First-principles data

DFT-PBEsol predicts that a (010) film of CrRh2 (film thickness ca. 14 Å, Miller–Bravais indices {10-10} in the underlying hexagonal lattice) has a work function of 5.1 eV. r²SCAN+rVV10 gives Rb(Ba) in triclinic Ba2LaO6Ru (P-1, no. 2) (1 of 6 replaced) (remark: not the ground state; doubtful: differences from other cells or methods may come from unequal k-meshes, smearings or other settings) a largest spin moment on one atom of 1.643 μB. r²SCAN+rVV10 gives P(O) (site 3 of 4) in hexagonal yttrium indium oxide (P6_3cm, no. 185) (1 of 18 replaced) a substitution energy of 7.4 eV. DFT-r2SCAN gives a (100) film of Rh3Sn4 (about 12 Å thick, with Co for the outermost Rh) a magnetic moment of 0.3 μB per atom. DFT-HSE06 predicts that Ag2CdSiS4 (Pmn21) has a calculated widest gap near the Fermi level of 2.205 eV and a calculated gap between filled and empty levels of 2.205 eV. Measurements on it find a band gap of 2.56 eV (powder, diffuse reflectance). DFT-r2SCAN gives Nb(Ti) in tetragonal Ag2Cs2S4Ti (P4_2/mcm, no. 132) (1 of 4 replaced) a substitution energy of 2.1 eV. DFT-r2SCAN predicts that tetragonal Ge2Mo5V (P-4m2, no. 115) has a density of states within about 0.4 eV of the Fermi level of 0.494 states/eV per atom. DFT-HSE06 gives monoclinic Al2In2PSb3 (Cm, no. 8) a calculated band gap of 0.9 eV. DFT-HSE06 predicts that Sb(Bi) (5-fold site) in triclinic BaBi2PdRh (P-1, no. 2) (1 of 12 replaced) has a density of states within about 0.4 eV of the Fermi level of 0.471 states/eV per atom. SG4 predicts that the (11-20) surface of CdZn2S2Te (P3m1) (6.1 Å film) (remark: doubtful: it includes the strain energy of another functional's geometry) has a surface energy of 0.3 J/m². MACE-MPA-0 (machine-learned potential) predicts that orthorhombic Ir2Si (Pnma, no. 62) has a formation energy of -0.5 eV per atom. PET-MAD-S 1.6 (machine-learned potential) predicts that orthorhombic Hf2Mo9Ti (Immm, no. 71) has a shear modulus (Hill average) of 84.56 GPa, a Young's modulus (Hill average) of 219.5 GPa, a highest zone-centre vibration of the computed cell of 265.4 cm⁻¹, an energy of mixing from TiMo3 and HfMo3 in the Immm structure of 4.675 meV/atom, a Poisson's ratio (Hill average) of 0.298 and a longitudinal speed of sound in a polycrystal of 5.258 km/s. DFT-r2SCAN predicts that Sn(As)^0 (next to 3 Sn) in trigonal As2K2PbSn (P3m1, no. 156) (24-atom supercell) has a calculated widest gap near the Fermi level of 0.532 eV and a calculated gap between filled and empty levels of 0.000 eV. HSEsol predicts that a (100) film of I5In4Rb (thickness ≈ 11 Å, indexed as {310} in the underlying cubic cell, Au substituted for the outermost In) has an electron affinity of 3.1 eV. rVV10 predicts that Hf4PtSe6Te4 (P3m1) has a formation energy of -0.9 eV per atom. rVV10 predicts that monoclinic As2Sb2Te3 (C2/m, no. 12) has a volume of 30 Å³ per atom.